{"formula": "C3HfTa2", "sg": "I4/mmm, no. 139", "case": "point defect O_C (next to 4 Hf and 2 Ta), substituted fraction x = 1/15", "xc": "GGA-PBE", "remark": "doubtful: it includes the strain energy of another functional's geometry", "energy of substitution [eV]": -3.21}
{"formula": "AsGaIn3P3", "sg": "P1, no. 1", "xc": "PBE0@PBE", "theoretical VBM–CBM gap [eV]": 1.83}
{"formula": "CoO (cobalt(II) oxide)", "case": "thin (001)-oriented layer, around 12 angstroms thick, outermost cobalt swapped out for magnesium", "xc": "rVV10+U", "work function Φ [eV]": 3.75}
{"formula": "(11-20)-oriented CIn2O surface", "sg": "R3m, no. 160", "case": "slab thickness = 5.5 Å", "xc": "GGA-PBE", "remark": "doubtful", "density of states within about 0.2 eV of the Fermi energy [states/eV per atom]": 0.258}
{"formula": "rutile VO2", "sg": "P42/mnm", "case": "(100) surface, 6.8 Å film", "xc": "DFT-LDA", "remark": "doubtful", "γ_surf [J m-2]": 1.21}
{"formula": "MgCd2Cl6", "sg": "P-31m", "xc": "PBE+D3(BJ)", "remark": "doubtful", "hole conductivity effective mass (directional harmonic mean) [m₀]": 1.897}
{"formula": "HfSnSiGeO8", "sg": "Cm", "xc": "GGA-PBE", "remark": "doubtful", "hole conductivity effective mass (directional harmonic mean) [m₀]": 7.050}
{"formula": "MoN2Nb", "sg": "Pmm2, no. 25", "case": "point defect Ta_Nb, substituted fraction x = 1/8", "xc": "r²SCAN", "a [Å]": 2.856, "cell length b [Å]": 2.907, "cell parameter along the c axis [Å]": 5.034, "avg. dopant–NN distance (6 neighbors) [Å]": 2.190, "ΔV_atom/V_atom [%]": -0.018}
{"formula": "(110)-oriented alpha-molybdenum disilicide surface", "case": "slab thickness = 6.8 Å", "xc": "vdW-DF-C09", "DOS at E_F [states/eV per atom]": 0.570}
{"formula": "monoclinic indium monoselenide", "case": "2D sheet, 1-layer slab", "xc": "rev-vdW-DF2", "ionization potential (IP) [eV]": 5.61}
{"formula": "rock salt potassium chloride", "sg": "Fm-3m, no. 225", "case": "point defect V_Cl^0, 32-atom cell, Cl-rich growth conditions", "xc": "GGA-PBEsol", "remark": "doubtful: it includes the strain energy of another functional's geometry", "defect formation enthalpy ΔH_f [eV]": 5.06}
{"formula": "(110)-oriented zinc blende gallium phosphide surface", "sg": "F-43m, no. 216", "case": "slab thickness = 15.4 Å", "xc": "WC", "theoretical E_g (direct) [eV]": 1.650, "measured": "bulk GaP (F-43m): smallest direct gap = 2.78 eV (E0 end point of the alloy series)"}
{"formula": "(110)-oriented GeLi2Zn surface", "sg": "F-43m, no. 216", "case": "slab thickness = 6.5 Å", "xc": "DFT-LDA", "density of states within about 0.2 eV of the Fermi energy [states/eV per atom]": 0.343}
{"formula": "MoS8WZr2", "sg": "P3m1, no. 156", "xc": "PBE+D3(BJ)", "density of states within about 0.4 eV of the Fermi energy [states/eV per atom]": 0.157}
{"formula": "SnS2 (tin disulfide)", "sg": "Fd-3m, no. 227", "case": "(001) surface, slab thickness = 10.4 Å", "xc": "GGA-PBE", "EA [eV]": 5.02, "measured": "SnS2 (2H polytype, hexagonal layered, P-3m1): electron affinity = 4.16 eV (single crystal, (001) face, 300 K, IPES and XPS secondary electron cut-off)"}
{"formula": "LaAgO2", "sg": "P63/mmc", "xc": "optB88-vdW", "theoretical max. energy gap near E_F [eV]": 2.895, "theoretical HOMO-LUMO gap [eV]": 2.895}
{"formula": "GaAl3Sb2As2", "sg": "Amm2", "case": "neutral Sb-on-Al antisite (site 2 of 2), 32-atom cell, from the pure elements", "xc": "GGA-PBE", "remark": "doubtful: it includes the strain energy of another functional's geometry", "defect formation enthalpy ΔH_f [eV]": 2.32}
{"formula": "(010)-oriented ordered AlAs0.75Sb0.25 surface", "sg": "Cm, no. 8", "case": "slab thickness = 8.2 Å", "xc": "HSE06@PBE", "theoretical VBM–CBM gap [eV]": 1.68}
{"formula": "Li2Ag5", "sg": "C2/m", "case": "(100) surface, 14.6 Å film", "xc": "GGA-PBEsol", "density of states within about 0.2 eV of the Fermi energy [states/eV per atom]": 0.263}
{"formula": "zinc blende aluminum nitride", "xc": "HSE06@PBE", "theoretical VBM–CBM gap [eV]": 4.59, "measured": "band gap = 5.4 eV (zincblende, 0 K)"}
{"formula": "HfSi6Ta2", "sg": "C222, no. 21", "xc": "GGA-PBEsol", "cell volume per atom [A^3/atom]": 14.7}
{"formula": "(010)-oriented Cd2HgSeTe2 surface", "sg": "Imm2, no. 44", "case": "slab thickness = 6.9 Å", "xc": "GGA-PBE", "mean nearest-neighbour (NN) spacing [Å]": 2.742, "film thickness t from the outermost nuclear positions [Å]": 5.074, "min. internuclear distance [Å]": 2.654}
{"formula": "CdMgO3Zn", "sg": "P1, no. 1", "case": "point defect Br_O (next to 1 Cd and 3 Mg), substituted fraction x = 1/12", "xc": "WC", "remark": "doubtful: it includes the strain energy of another functional's geometry", "energy of substitution [eV]": 2.84}
{"formula": "CdIMnP", "sg": "P3m1, no. 156", "xc": "GGA-PBE", "density of states within about 0.2 eV of the Fermi energy [states/eV per atom]": 0.494, "average v_F [10⁵ m/s]": 3.642, "spin polarization near the Fermi level [%]": -18.98, "largest local magnetic moment (spin contribution) [μ_B]": 3.626}